MoRu7 [P-6m2] by HISS => calculated bandgap 0.0 eV
Ni3AgAl4 [Im-3m] by HSE03 => cell volume per atom 13 Å3/atom
Ba3Al5 [P63/mmc], neutral Al vacancy (10-fold site), 32-atom cell by DFT (PBEsol) => electronic density of states near the Fermi level (within about 0.4 eV) 0.536 states/eV per atom
Co4Cu3Ru [Pmmm] by r2SCAN meta-GGA => electronic density of states near the Fermi level (within about 0.4 eV) 0.607 states/eV per atom, spin polarization near the Fermi level -46.28 %, largest atomic spin magnetic moment 1.994 μB
Ca2O5W [C2] by DFT-LDA => calculated minimum direct energy gap 3.788 eV
KO3Ta [Pm-3m] by DFT-LDA => GH 139.5 GPa, aggregate Young's modulus Y (VRH) 346.1 GPa, Poisson's ratio from the Hill-averaged bulk and shear moduli 0.241, longitudinal sound velocity vl (polycrystalline) 7.514 km/s, polycrystalline transverse sound velocity 4.392 km/s, elastic Debye temperature θD 628.0 K [experiment: shear modulus 124 GPa, Young's modulus 316 GPa, Poisson's ratio 0.27, Debye temperature 311 K (single crystal)]
GeIrMn2Sc3Sn2 [Pm] by N12 => formation enthalpy -0.6 eV atom⁻¹
Co2CrZn2 [I4/mmm], neutral point defect Co_Cr, 25-atom cell by HSE06 hybrid DFT => electronic density of states near the Fermi level (within about 0.4 eV) 0.393 states/eV per atom
O3TiV [R32] by TM => largest atomic spin magnetic moment 1.891 μB
C2FKO6Pb2 [P6_3/mmc], sheet, 2 layers by DFT-LDA => hole conductivity effective mass (directional harmonic mean) 1.843 m0
CsHgSe3Y [Cmcm] by HSE06 hybrid DFT => cell length a 4.275 Å, cell length b 16.27 Å, length of lattice vector c 11.10 Å, crystal density 5.673 g/cm3, average distance from each atom to its closest neighbor 2.851 Å, minimum nearest-neighbour distance 2.596 Å [experiment: a = 4.223, b = 15.839, c = 10.997 Å (153 K, diffraction, on the paper's own axes), density 5.954 g/cm³ (orthorhombic, single crystal, 153 K, calculated from X-ray cell)]
Pt2S3Se3Zr [P3m1], point defect Te_Se (site 2 of 3), 1 in 12 by DFT-LDA => calculated largest spacing between adjacent energy levels near the Fermi level 0.245 eV, calculated highest occupied to lowest unoccupied eigenvalue gap 0.245 eV
C4Hf3Ti2W3 [P3m1], neutral point defect W_Hf (site 2 of 3), 48-atom cell by SG4 (remark: doubtful: the cells may differ in a second way, such as a distortion that only some of them made, so their differences needn't come from the stated change) => electronic density of states near the Fermi level (within about 0.4 eV) 0.700 states/eV per atom
Li2SrSe2 [P-3m1] by HSE06 hybrid DFT => cell volume per atom 23 Å3/atom
CoIrO6Sr [P312] by DFT (PBEsol) => cell length a 5.050 Å, length of lattice vector c 5.222 Å, crystal density 6.259 g/cm3, average distance from each atom to its closest neighbor 1.927 Å, minimum nearest-neighbour distance 1.846 Å
S4SeSn4 [I4/m] by MACE-MPA-0 (machine-learned potential) => incompressibility 48 GPa